Calculated properties

With LDA, we obtain for α-BiB3O6 in C2 a polycrystalline shear modulus G of 34.5 GPa, a polycrystalline elastic modulus E of 83.5 GPa, a Poisson's ratio (polycrystalline average) of 0.212, an elastic tensor component C11 of 249 GPa, an elastic tensor component C12 of 63.7 GPa and an elastic tensor component C13 of 74.1 GPa. With PET-MAD (a learned potential that was trained on r2SCAN), at its own relaxed structure and not DFT's, we obtain for C15 ScIr2 in #227 an average volume per atom of 16.6 Å³ per atom. Experimentally, it has a volume of 16.53 Å³/atom (diffraction). With vdW-DF2, we obtain for D022 TaPd3 in #139 a ΔEf of -0.39 eV atom⁻¹. Experimentally, it has a formation enthalpy of -144.4 kJ/mol (direct synthesis calorimetry at 1473 K). Calculations on alpha-Gd with BEEF-vdW yield a polycrystalline shear modulus G of 21.3 GPa, a polycrystalline elastic modulus E of 52.6 GPa, a Poisson's ratio (polycrystalline average) of 0.236, an elastic tensor component C11 of 65.1 GPa, an elastic tensor component C12 of 22.3 GPa and an elastic tensor component C13 of 15.0 GPa. Measurements on it find a shear modulus of 22.2 GPa (300 K), a Young's modulus of 57.3 GPa, a Poisson's ratio of 0.259 (α, 298 K), a C11 of 67.83 GPa (single crystal, 300 K), a C12 of 24.99 GPa (hexagonal, single crystal, 298 K) and a C13 of 21.32 GPa (hexagonal, single crystal, 298 K). Calculations on V in Im-3m with HSE06 yield a net spin moment of 0.72 Bohr magnetons per atom. With r2SCAN+rVV10, we obtain for rock salt TaC an elastic tensor component C33 of 771 GPa, an elastic tensor component C44 of 192 GPa and an elastic tensor component C66 of 192 GPa. Experiment gives it a C44 of 153 GPa (B1, single crystal, ultrasonics). With vdW-DF2, we obtain for C15 ZrFe2 an average volume per atom of 15.3 Å³ per atom. In the lab, it shows a volume of 14.83 Å³/atom (diffraction). Calculations on hcp Zn in #194 with PBE0 (remark: the same as without the splitting, since it has no polar mode) yield a NAC-corrected ω_max at Γ of 131 cm^-1.